Computed values

We ran hybrid DFT (HSE06) on MoAg2Cu (space group I4/mmm) (on the lattice of MoRh2Cu) and found that its DOS near EF (about ±0.2 eV) is 0.563 states/eV per atom and its Fermi velocity averaged over the Fermi surface is 3.915 10⁵ m/s. We ran r²SCAN+SOC on Zr2CN (space group Pmma) and found that its DOS near EF (about ±0.2 eV) is 0.368 states/eV per atom. We ran optB86b-vdW on CoTe (space group P63/mmc, no. 194) (at the lattice parameters of CrTe) and found that its DOS near EF (about ±0.2 eV) is 1.257 states/eV per atom, its Fermi velocity averaged over the Fermi surface is 2.625 10⁵ m/s, its spin polarization near the Fermi level is -39.32 % and its maximum site-projected spin moment is 1.161 μB. When PtAgZn2 (space group Fm-3m, no. 225) is calculated with revTPSS, the DOS near EF (about ±0.2 eV) is 0.295 states/eV per atom and the Fermi velocity averaged over the Fermi surface is 11.31 10⁵ m/s. When ScPtNiSn (space group F-43m) is calculated with WC, the DOS near EF (about ±0.2 eV) is 0.584 states/eV per atom and the Fermi velocity averaged over the Fermi surface is 4.575 10⁵ m/s. We ran DFT (r2SCAN) on Mn2CoIn (space group F-43m, no. 216) (biaxially strained by -1% in the (111) plane) (remark: not the ground state) and found that its DOS near EF (about ±0.2 eV) is 0.721 states/eV per atom, its Fermi velocity averaged over the Fermi surface is 3.296 10⁵ m/s, its spin polarization near the Fermi level is -44.84 %, its maximum site-projected spin moment is 3.780 μB, its E_strained − E_unstrained is 1.717 meV per atom and its mean in-plane stress σ∥ (positive = tensile) is -2.119 GPa. When Ta2Rh2In (space group I4/mmm) is calculated with LDA (VWN), the DOS near EF (about ±0.2 eV) is 0.726 states/eV per atom. We ran DFT (r2SCAN) on Mg2BiS (space group R-3m, no. 166) and found that its DOS near EF (about ±0.2 eV) is 0.214 states/eV per atom and its Fermi velocity averaged over the Fermi surface is 9.230 10⁵ m/s. We ran DFT (PBEsol) on Ti2SnN (space group R-3m) and found that its DOS near EF (about ±0.2 eV) is 0.706 states/eV per atom, its Fermi velocity averaged over the Fermi surface is 3.819 10⁵ m/s, its modulus of rigidity (Hill average) is 61.49 GPa, its Young's modulus E in the Hill approximation is 161.7 GPa, its elastic tensor component C11 is 248.3 GPa and its elastic tensor component C12 is 96.78 GPa. We ran hybrid DFT (HSE06) on Ag2NiSn (space group P4/mmm, no. 123) and found that its DOS near EF (about ±0.2 eV) is 0.310 states/eV per atom and its Fermi velocity averaged over the Fermi surface is 10.29 10⁵ m/s. When L12 FePt3 (space group Pm-3m, no. 221) (biaxially strained by -1.6% in the (001) plane) is calculated with r²SCAN+rVV10 (remark: not the ground state), the DOS near EF (about ±0.2 eV) is 0.743 states/eV per atom, the Fermi velocity averaged over the Fermi surface is 4.218 10⁵ m/s, the spin polarization near the Fermi level is -26.86 % and the maximum site-projected spin moment is 3.496 μB. As measured, unstrained FePt3 (Pm-3m) has an ordered moment of 3.3 μB (for Fe, neutron diffraction). We ran DFT (LDA) on La2NiCu3 (space group Pmm2) and found that its DOS near EF (about ±0.2 eV) is 0.675 states/eV per atom. When TiGaAl (space group P-6m2, no. 187) (at the lattice parameters of ScGaAl) is calculated with DFT (PBEsol), the DOS near EF (about ±0.2 eV) is 0.779 states/eV per atom, the Fermi velocity averaged over the Fermi surface is 3.230 10⁵ m/s, the intraband plasma frequency ωp (isotropic average) is 3.866 eV, the intraband plasma energy for polarisation parallel to the basal plane is 3.002 eV, the c-axis Drude plasma frequency is 5.177 eV and the ρ × λ (directional average) is 12.87 10⁻¹⁶ Ω m². When Pd2NiSn (space group P4/mmm, no. 123) is calculated with WC, the DOS near EF (about ±0.2 eV) is 0.462 states/eV per atom and the Fermi velocity averaged over the Fermi surface is 1.774 10⁵ m/s. We ran hybrid DFT (HSE06) on OsIr3 (space group Cmmm) and found that its DOS near EF (about ±0.2 eV) is 0.669 states/eV per atom and its Fermi velocity averaged over the Fermi surface is 7.870 10⁵ m/s. We ran DFT (LDA) on V2Al (space group Cmcm) (at 9 GPa) and found that its DOS near EF (about ±0.2 eV) is 0.891 states/eV per atom. When AuNiSb (space group F-43m, no. 216) is calculated with DFT (LDA), the DOS near EF (about ±0.2 eV) is 0.508 states/eV per atom and the Fermi velocity averaged over the Fermi surface is 7.723 10⁵ m/s. When AuAsS (space group Cm, no. 8) is calculated with MS2 (remark: doubtful), the DOS near EF (about ±0.2 eV) is 0.401 states/eV per atom. We ran HSE12s on Pt3GeSi2 (space group C222, no. 21) (remark: doubtful) and found that its DOS near EF (about ±0.2 eV) is 0.288 states/eV per atom. We ran DFT (PBEsol) on Mo2IrSi3 (space group P4/mmm) (+3% biaxial strain in the (110) plane) and found that its DOS near EF (about ±0.2 eV) is 0.662 states/eV per atom, its E_strained − E_unstrained is 22.42 meV per atom and its mean in-plane stress σ∥ (positive = tensile) is 8.229 GPa. When Mg2Lu2Zr (space group I4/mmm, no. 139) is calculated with DFT (r2SCAN), the DOS near EF (about ±0.2 eV) is 0.663 states/eV per atom. When Pt3Ni2In (space group P4/mmm, no. 123) (at the lattice parameters of Pt3Ni2Au) is calculated with vdW-DF-C09, the DOS near EF (about ±0.2 eV) is 1.145 states/eV per atom, the spin polarization near the Fermi level is -47.16 % and the maximum site-projected spin moment is 0.567 μB. When CaZnGeH (space group P4/nmm) (on the lattice of CaNiGeH) is calculated with BEEF-vdW, the DOS near EF (about ±0.2 eV) is 0.276 states/eV per atom. We ran DFT (LDA) on Ti2RhNi (space group P4/mmm, no. 123) (at the lattice parameters of Sc2RhNi) and found that its DOS near EF (about ±0.2 eV) is 1.562 states/eV per atom and its Fermi velocity averaged over the Fermi surface is 2.447 10⁵ m/s. When Ta2ZnAl (space group Amm2, no. 38) (under biaxial strain of +3% in the (001) plane, other dimensions fixed) is calculated with r²SCAN+SOC, the DOS near EF (about ±0.2 eV) is 0.452 states/eV per atom, the Fermi velocity averaged over the Fermi surface is 3.930 10⁵ m/s, the E_strained − E_unstrained is 36.17 meV per atom and the mean in-plane stress σ∥ (positive = tensile) is 11.13 GPa. We ran WC+SOC on WNi3In2 (space group P4/mmm) and found that its DOS near EF (about ±0.2 eV) is 0.684 states/eV per atom. We ran hybrid DFT (HSE06) on TaRhNiCu (space group I-4m2) and found that its DOS near EF (about ±0.2 eV) is 0.365 states/eV per atom and its Fermi velocity averaged over the Fermi surface is 5.890 10⁵ m/s. When Zr4NiSi (space group I422, no. 97) is calculated with DFT (r2SCAN), the DOS near EF (about ±0.2 eV) is 1.046 states/eV per atom, the intraband plasma frequency ωp (isotropic average) is 2.989 eV, the intraband plasma energy for polarisation parallel to the basal plane is 2.788 eV, the c-axis Drude plasma frequency is 3.357 eV, the ρ × λ (directional average) is 15.55 10⁻¹⁶ Ω m² and the resistivity–mean free path product in the basal plane is 16.57 10⁻¹⁶ Ω m². When TaAlRu4 (space group F-43m, no. 216) is calculated with DFT (PBEsol), the DOS near EF (about ±0.2 eV) is 1.095 states/eV per atom, the modulus of rigidity (Hill average) is 56.83 GPa, the Young's modulus E in the Hill approximation is 159.0 GPa, the elastic tensor component C11 is 307.1 GPa, the elastic tensor component C12 is 239.0 GPa and the elastic tensor component C44 is 80.10 GPa. We ran hybrid DFT (HSE06) on PbSi3CGe3 (space group Amm2, no. 38) (biaxially strained by +0.75% in the (010) plane) and found that its DOS near EF (about ±0.2 eV) is 0.207 states/eV per atom, its E_strained − E_unstrained is 0.760 meV per atom and its mean in-plane stress σ∥ (positive = tensile) is 0.823 GPa. When Nb3Pd2 (space group I4/mmm, no. 139) (biaxially strained by -1.5% in the (001) plane) is calculated with r²SCAN-L, the DOS near EF (about ±0.2 eV) is 0.724 states/eV per atom. When CaSc2Pt3 (space group P4/mmm, no. 123) is calculated with DFT (PBEsol), the DOS near EF (about ±0.2 eV) is 0.541 states/eV per atom.